{"formula": "trigonal Ge2 Se3 Sn1", "sg": "P3m1, trigonal", "xc": "DFT-LDA", "computed E_g (direct) [eV]": 0.257}
{"formula": "cubic LaB₆ (lanthanum hexaboride)", "sg": "Pm3̄m, cubic", "xc": "DFT (PBE)", "atomic volume [Å³ per atom]": 10.3, "experiment": "volume = 10.26 Å³/atom (diffraction)"}
{"formula": "rhombohedral Ga1 In4 P2 Sb3", "sg": "R3m, rhombohedral", "case": "uniaxial [0001] strain of +2.4%, laterally clamped", "xc": "PET-OMat-S (machine-learned potential)", "elastic strain energy [meV atom⁻¹]": 4.638, "σ (uniaxial, tension positive) [GPa]": 1.979}
{"formula": "orthorhombic rubidium sodium lithium oxide RbNaLi₂O₂", "sg": "Pmn2₁, orthorhombic", "case": "uniaxial [001] strain of +2.4%, laterally clamped", "xc": "PBE0@PBE", "computed E_gap [eV]": 3.77}
{"formula": "HfTiN", "sg": "Pmn21", "xc": "PET-OMAD-S (machine-learned potential)", "VRH shear modulus G [GPa]": 110.0, "modulus of elasticity (Hill average) [GPa]": 273.7}
{"formula": "orthorhombic intermetallic La₂ScV", "sg": "Pmm2, orthorhombic", "xc": "SCAN", "density of states within about 0.2 eV of the Fermi energy [states/eV per atom]": 0.970, "average v_F [10⁵ m/s]": 3.004, "spin polarization P close to the Fermi level [%]": -22.90, "largest local magnetic moment (spin contribution) [μB]": 2.515}
{"formula": "trigonal Lu1 O6 Te1 V1", "sg": "P3̄1c, trigonal", "xc": "PBE+U", "computed k-mesh bandgap (can be wider than the actual bandgap, values under 0.1 eV given as 0) [eV]": 1.03}
{"formula": "InGaAl2N4", "sg": "Pm", "case": "+1% biaxial strain in the (001) plane", "xc": "PET-OMat-S (machine-learned potential)", "elastic strain energy [meV atom⁻¹]": 2.420, "average in-plane normal stress (+ tensile, − compressive) [GPa]": 3.168}